We ran LDA on the FeB-type TiSi(100) surface (Pnma, No. 62) (film thickness 6.5 Å) (remark: doubtful) and found that its electronic density of states near the Fermi level (within about 0.2 eV) is 0.594 states/eV per atom.
We ran PBE+D3 on ordered Al0.75Ga0.25Sb (P-43m, No. 215) and found that its average volume per atom is 29.8 Å3/atom.
When Sb substituting for Sn (site 3 of 4) in Sn2SSe3 (P2/m) (25% Sb) is calculated with SCAN, the theoretical energy gap between occupied and unoccupied states is 0.000 eV.
We ran r²SCAN on the (001) surface of beta-FeB (Pnma) (4.0 Å film) (remark: doubtful: it includes the strain energy of another functional's geometry) and found that its surface energy per unit area is 2.45 J m⁻².
When BiNbTe4 (Pmn21, No. 31) is calculated with LDA, the electronic density of states near the Fermi level (within about 0.4 eV) is 0.488 states/eV per atom.
We ran PBEsol on O at the N position (site 1 of 3) in Hf2Nb2CN3 (Pm, No. 6) ((001) biaxial strain ε = -0.75% ({0001} in hexagonal indices), 8.33% O substitution) and found that its electronic density of states near the Fermi level (within about 0.4 eV) is 0.296 states/eV per atom.
We ran PBE on ordered LiCl0.75Br0.25 (R-3m, No. 166) and found that its lattice parameter a is 3.706 Å and its unit-cell edge length c is 36.26 Å.
We ran r2SCAN+rVV10 on Nb2VCN2 (I4/mmm, No. 139) and found that its electronic density of states near the Fermi level (within about 0.4 eV) is 0.506 states/eV per atom.
We ran PBE on the (11-20) surface of KYS2 (R-3m) (8.1 Å film) and found that its E_vac − E_CBM is 2.18 eV.
When CoPd (R-3m, No. 166) is calculated with LDA, the electronic density of states near the Fermi level (within about 0.4 eV) is 1.199 states/eV per atom, the spin polarisation in the vicinity of the Fermi level is -67.69 % and the largest single-site spin moment (m_max) is 1.838 μB. Measurements on CoPd (alloy, Fm-3m) find an ordered moment of 2 μB (for Co, neutron diffuse scattering).
When TiGeSi2N4O2 (P1) is calculated with MACE-MPA-0+D3(BJ) (machine-learned potential), the compression modulus is 56 GPa.
When Al at the Sn position in Au2ZnSnTe4 (I-42m, No. 121) (1-in-4 replacement) is calculated with PBEsol, the lattice parameter a is 6.225 Å, the unit-cell edge length c is 12.55 Å, the mean dopant-site bond length (CN = 4) is 2.664 Å and the volume change per atom is -1.635 %.
When a nanosheet of skippenite (Bi2Se2Te) (R-3m, No. 166) (number of layers: 2) is calculated with r2SCAN+D3(BJ), the theoretical band gap is 0.99 eV. Measurements on bulk Bi2Se2Te (alloy, R-3m) find a band gap of 0.25 eV (ARPES at 10-80 K).
When the YCN(010) surface (C2/m, No. 12) (film thickness 9.3 Å) is calculated with HSE06, the theoretical Eg^dir is 1.125 eV.
When a neutral Al self-interstitial in ordered In0.4Ga0.2Al0.4P (Cm, No. 8) (30-atom supercell, referenced to the pure elements) is calculated with MACE-MPA-0 (machine-learned potential), the formation enthalpy is 1.97 eV.
We ran PBEsol on the Si2CGe(100) surface (Pmn21, No. 31) (film thickness 5.0 Å) and found that its electronic density of states near the Fermi level (within about 0.2 eV) is 0.340 states/eV per atom.